crystal & symmetry & system & measured & method & remark & calculated bandgap energy [eV] \\
\hline
AlBa$_2$Sb & Amm2, orthorhombic & - & - & PBE+D3(BJ) & - & 0.00 \\
Al$_5$GaAs$_6$(100) & C2/m, monoclinic & film thickness 20.0 Å & - & DFT (LDA) & - & 0.00 \\
Cu$_3$AgO$_2$(110) & Cmce, orthorhombic & film thickness 8.8 Å & - & DFT-PBEsol & doubtful: the cells may differ in a second way, such as a distortion that only some of them made, so their differences needn't come from the stated change & 0.55 \\
TaWS3Se & C2/m & - & - & rev-vdW-DF2 & - & 0.00 \\
vacancy-ordered double perovskite SnCs$_2$Cl$_6$(111) & - & film thickness 12.4 Å & bulk SnCs2Cl6 (vacancy-ordered double perovskite, Fm-3m): band gap 3.9 eV & HSE06@PBE & - & 4.21 \\
Ti$_2$ZrHfGe$_4$Si$_4$ & C2, monoclinic & - & - & RPBE & - & 0.00 \\
Sb2SeTe2 & R3m & sheet, 1 layer & bulk Sb2SeTe2 (alloy, R-3m): band gap 0.42 eV (98 K, FTIR) & PBE+D3(BJ) & - & 0.86 \\
cubic RbBH$_4$(001) & F$\bar{4}$3m, cubic & film thickness 10.4 Å & - & DFT-HSE06 & - & 6.71 \\
NiCoSi$_2$ & P2$_1$, monoclinic & - & - & r²SCAN+rVV10 & - & 0.00 \\
Zn$_2$MgTe$_3$ & P3m1, trigonal & - & - & SCAN & - & 1.69 \\
zinc-blende InAs & - & - & band gap 0.36 eV & r²SCAN+D4 & doubtful: the gap is so narrow that the bands may be crossed or inverted & 0.14 \\
rutile HfO$_2$ & - & - & HfO2 (phase not stated): band gap 5.93 eV & HSE06@PBE & - & 5.84 \\
NiCoNbSi$_2$(100) & I$\bar{4}$m2, tetragonal & film thickness 7.1 Å & - & DFT-PBE & - & 0.00 \\
BaCl$_2$ & - & thin film exposing the (001) face, ≈9 Å thick, Cl → F substitution at the outermost Cl sites & - & DFT-HSE06 & - & 5.98 \\
periclase (MgO) & - & (001) slab, film thickness 4.3 Å & bulk MgO (rock-salt, Fm-3m): band gap 7.8 eV (approximate) & LDA (VWN) & - & 3.34 \\
ZnMgO$_2$(010) & Cmmm, orthorhombic & film thickness 3.9 Å & Mg0.5Zn0.5O (alloy): band gap 4.5 eV (film) & DFT-PBE & - & 0.00 \\